Calculated properties

monoclinic AlGaNP [Cm] ((010)-plane biaxial strain: -3%, cell clamped out of plane) was studied in PBEsol, where its theoretical energy band gap equals 0.45 eV.
Within rev-vdW-DF2, half-Heusler NiTiSi (-3.6% isotropic strain within the (110) plane) (remark: without LO-TO splitting) is found to have a highest phonon wavenumber at q = 0 (without LO–TO splitting) of 393 1/cm.
trigonal Pb2GeSn [P3m1] was studied in PBEsol, where its density equals 7.527 g/cm3, its mean distance to the closest neighbouring atom equals 2.752 Å, its a-axis lattice constant equals 4.192 Å, its cell length c equals 8.783 Å and its mean bond length between the Pb site and its 4 nearest neighbours equals 3.087 Å.
tetragonal niobium titanium nitride (NbTiN2) [P4/mmm] (at the lattice parameters of HfTiN2) was studied in PBEsol, where its bulk modulus B equals 256 GPa.
orthorhombic SnGeN2 [Ima2] (+0.5% isotropic strain within the (001) plane) was studied in PET-OMAD-S+D3(BJ) (machine-learned potential), where its volume per atom equals 13.6 Å³/atom.
trigonal ZrHgCO [P3m1] was studied in MACE-MPA-0 (machine-learned potential) (remark: without LO-TO splitting), where its highest phonon wavenumber at q = 0 (without LO–TO splitting) equals 548 1/cm.
Within LDA, a sheet of Al5InTe3Se3 (+2% biaxial strain in its plane) (remark: doubtful) is found to have an electron affinity χ of 3.93 eV.
rhombohedral Zn5S3SeTe [R3m] was studied in PET-OMat-S (machine-learned potential), where its isotropic shear modulus μ (Hill approximation) equals 28.00 GPa, its VRH-averaged elastic modulus E equals 72.35 GPa, its C11 equals 99.48 GPa, its C12 equals 36.53 GPa, its C13 equals 34.33 GPa and its C33 equals 113.1 GPa.
CdZn3Se4 [P-43m] was studied in MACE-MPA-0+D3(BJ) (machine-learned potential), where its isotropic shear modulus μ (Hill approximation) equals 21.11 GPa, its VRH-averaged elastic modulus E equals 56.57 GPa, its C11 equals 74.54 GPa, its C12 equals 50.94 GPa and its C44 equals 31.16 GPa.
tetragonal tin silicide (SnSi2) [I-4m2] (at the lattice parameters of GeSi2) was studied in PBEsol, where its mean distance to the closest neighbouring atom equals 2.356 Å and its mean bond length between the Sn site and its 4 nearest neighbours equals 2.441 Å.
Within PBE+U, hexagonal cobalt indium aluminum oxide (Co4InAlO7) [P6_3/mmc] is found to have a volume per atom of 11.9 Å³/atom.
K2PdCl4 [P4/mmm] was studied in WC, where its theoretical energy band gap equals 1.39 eV. Experimentally, K2PdCl4 (P4/mmm) has an optical gap of 1.83 eV (single crystal, 8 K, optical absorption).